tetragonal titanium oxyfluoride (space group P4/mmm), 1.5 GPa by LDA -> lattice parameter a 3.842 Å, c 3.637 Å, crystallographic density Dx 3.151 g cm⁻³, mean nearest-neighbour distance 1.870 Å, d_min(O–first shell) 1.818 Å, longest O bond length in the first coordination shell 1.818 Å; vs expt.: TiOF2 (cubic, Pm-3m) at ambient pressure: density 3.09 g/cm³ (X-ray diffraction)
Nb2AsP (space group Imm2) by LDA -> lattice parameter a 3.335 Å, cell length b 3.377 Å, c 11.38 Å, crystallographic density Dx 7.560 g cm⁻³, mean nearest-neighbour distance 2.526 Å, d_min(P–first shell) 2.501 Å
Ge4SSe3 (space group P21), -1.2% uniaxial strain along [010] by rev-vdW-DF2 -> lattice parameter a 7.712 Å, cell length b 4.317 Å, c 11.56 Å, crystallographic density Dx 5.120 g cm⁻³, mean nearest-neighbour distance 2.543 Å, d_min(Ge–first shell) 2.456 Å
trigonal HfGe2SiO8 (space group P3), biaxially strained by +2.4% in the (0001) plane by PBE -> lattice parameter a 5.532 Å, c 9.393 Å, crystallographic density Dx 3.201 g cm⁻³, mean nearest-neighbour distance 1.716 Å, d_min(Ge–first shell) 1.734 Å, longest Ge bond length in the first coordination shell 1.773 Å
rhombohedral NiCoW4 (space group R-3m) by PBEsol -> lattice parameter a 4.213 Å, c 18.11 Å, crystallographic density Dx 15.27 g cm⁻³, mean nearest-neighbour distance 2.392 Å, d_min(W–first shell) 2.380 Å, longest W bond length in the first coordination shell 3.006 Å
Li2CoCl4 (space group Cmmm), -3% biaxial strain in the (001) plane by PBE -> lattice parameter a 7.090 Å, cell length b 9.948 Å, c 3.684 Å, crystallographic density Dx 2.743 g cm⁻³, mean nearest-neighbour distance 2.447 Å, d_min(Co–first shell) 2.408 Å; vs expt.: Li2CoCl4 (low temperature orthorhombic, Cmmm): a = 7.139, b = 10.19, c = 3.594 Å (3.5 K, neutron powder diffraction, on the paper's own axes)
orthorhombic VTiO4 (space group Cmmm), biaxially strained by +1.6% in the (100) plane by PBEsol -> lattice parameter a 6.402 Å, cell length b 6.605 Å, c 2.921 Å, crystallographic density Dx 4.378 g cm⁻³, mean nearest-neighbour distance 1.933 Å, d_min(O–first shell) 1.931 Å
monoclinic Mo3WSeTe7 (space group Pm), biaxially strained by +2.4% in the (001) plane by r2SCAN+D3(BJ) -> lattice parameter a 6.390 Å, cell length b 3.551 Å, c 13.54 Å, crystallographic density Dx 7.808 g cm⁻³, mean nearest-neighbour distance 2.717 Å, d_min(Te–first shell) 2.696 Å